[HSE06, on the structure from r²SCAN+rVV10, of the electrons alone, at long wavelengths] tetragonal LiBSe2 (I-42d): HSE06-calculated refractive-index anisotropy Δn = 0.006, refractive index from the HSE06 hybrid functional = 2.385
[DFT (r2SCAN)] orthorhombic perovskite yttrium scandate: heat of formation = -3.9 eV per atom
[Boltzmann equation in PET-MAD, on a structure that the potential relaxed and DFT didn't] rhombohedral HgGa4P4Se (R3m), temperature: 300: mean LTC at room temperature (phonon Boltzmann equation, machine-learned force field) = 6.25 W/m-K, lattice thermal conductivity along the most conductive direction at room temperature from the Boltzmann transport equation with a machine-learned potential = 7.99 W/m-K, lowest directional lattice thermal conductivity at room temperature from the Boltzmann transport equation with a machine-learning interatomic potential = 2.76 W/m-K, κ_L,max/κ_L,min at room temperature (MLIP, BTE) = 2.89, average lattice thermal conductivity without isotope scattering at room temperature from the Boltzmann transport equation with a machine-learned interatomic potential = 6.42 W/m-K, phonon ⟨Γ/ω⟩ at room temperature (MLIP, BTE) = 1.64 %
[r²SCAN+U] rhombohedral Sc3MoO6 (R-3): incompressibility = 185 GPa
[optB86b-vdW] orthorhombic Y3C (Immm): crystal density = 4.65 g/cm³, decomposition energy ΔE_d (compound minus competing phases) = 57 meV per atom, N(E_F) = 1.38 per eV per atom
[hybrid DFT (HSE06)] tetragonal ordered Cd0.25Zn0.75S (I-42m): calculated E_g^dir = 2.94 eV; vs measured: Cd0.25Zn0.75S (alloy, P63mc): band gap = 3.2 eV (film, optical absorption)
[r²SCAN+U] rhombohedral NiTi2(PO4)3 (R-3c): crystal density = 3.35 g/cm³, decomposition energy ΔE_d (compound minus competing phases) = 28 meV per atom
[r²SCAN+U] orthorhombic Cs2CoSiO4 (Cmc2_1): piezoelectric charge coefficient d_33 along the direction of its maximum = 1.47 pC/N, largest e_33 over all crystal orientations = 0.02 C/m2, maximum effective transverse piezoelectric coefficient e31,f = 0.08 C/m2, hydrostatic charge constant (d_h) = 0.5 pC/N, algebraically smallest principal piezoelectric strain constant under a polar-axis field = -0.6 pC/N
[DFT (r2SCAN)] monoclinic Sc5Se5S (C2/m): heat of formation = -2.0 eV per atom
[r²SCAN, from the Fermi surface] monoclinic ordered SrIn0.5Al1.5 (Cm): mean plasma frequency = 2.48 eV
[AMSET without the carriers' screening of phonons (r²SCAN's bands fitted to HSE06's, with spin-orbit coupling)] tetragonal CuZn2AlS4 (I-42m): POP share of the total electron scattering rate at 900 K (pure crystal) = 94 %, ratio of the maximum n-type power factor along the best axis to the worst-axis power factor at the same carrier concentration (AMSET, 900 K) = 1.1, n-type PF_max at 900 K (AMSET, best axis) = 5.8 μW/(cm K²), electrical conductivity at an electron concentration of 10¹⁹ cm⁻³ and 900 K (AMSET) = 66 S/cm, electron mobility at n = 10¹⁹ cm⁻³ and 900 K (AMSET) = 41 cm²/(V s)
[hybrid DFT (HSE06)] cubic Sr4GeAs4 (P-43n): calculated band gap = 1.4 eV
[DFT (r2SCAN)] tetragonal La5SiTe4 (I4/m): volume per atom = 34 Å3/atom
[r²SCAN+U] monoclinic Mn2Cr3O12 (P2_1/c): shear modulus = 27 GPa, elastic modulus (E) = 62 GPa
[DFT (r2SCAN)] tetragonal Sc4Cu3Zn (P4/mmm): volume per atom = 17 Å3/atom
[DFT (r2SCAN)] LiSrCu (C2/m), (401) surface: surface energy σ = 0.4 J/m^2
[Meep, on r²SCAN] hexagonal Cu2HfGa (P6_3/mmc), gap: HSE06: mask ΔBF between two pitches = 8.9 nm, image contrast of the mask's dense lines = 93.5 %
[hybrid DFT (HSE06)] zircon-type holmium arsenate (remark: 4f levels left out): calculated E_g^dir = 6.12 eV
[DFT (r2SCAN)] monoclinic MgSnAsP (Cc): shear modulus = 27 GPa, elastic modulus (E) = 71 GPa
[DFT (r2SCAN)] body-centered tetragonal niobium dioxide (I4_1/a): magnetization M = 0.0 μB/atom
[TASK] tetragonal Li2WS4 (I-42m): calculated offset of the lowest direct gap above the band gap from the TASK meta-GGA = 0.30 eV
[Boltzmann equation in r²SCAN] theta-alumina: wave-like tunneling fraction of the lattice thermal conductivity at room temperature from the Boltzmann transport equation with r2SCAN = 1.15 %, anisotropy factor κ_lat(max)/κ_lat(min) at room temperature from the BTE with the r2SCAN meta-GGA = 1.78, smallest principal value of the lattice thermal conductivity tensor at room temperature from the Boltzmann transport equation with r²SCAN = 28.46 W/m-K, mean relative phonon linewidth at room temperature (BTE, r2SCAN) = 0.69 %, orientationally averaged κ_lat at room temperature from r2SCAN = 38.2 W/m-K; vs measured: Al2O3 (phase not stated): thermal conductivity = 30 W/(m K) (298 K, bulk)
[a photodiode's simulation (drift-diffusion from r²SCAN and HSE06, with an input set by hand)] rhombohedral magnesium hafnate (R-3), wavelength: 213, thickness: 1200, diameter: 40, bias: 3, gap: HSE06, bands: semilocal, hole mobility: 2 (remark: with an input set by hand): photodiode quantum efficiency (QE) at 213 nm = 0.00 %, bandwidth-efficiency product = 0.00 GHz
[DFT (r2SCAN)] double perovskite Ba2YSbO6: heat of formation = -3.0 eV per atom